Calculated properties

crystal	symmetry	method	volume per atom [Å^3/atom]	measured
CdAg4Ge2S7	Cc	r²SCAN	22.7	volume = 22.37 Å³/atom (diffraction)
Sn7Ga16AgO32	Cm	r²SCAN	14.6	-
YAsO3	R3m	r²SCAN	17.4	-
Cu2BaSe2	I4/mmm	r²SCAN	21.5	volume = 21.52 Å³/atom (diffraction)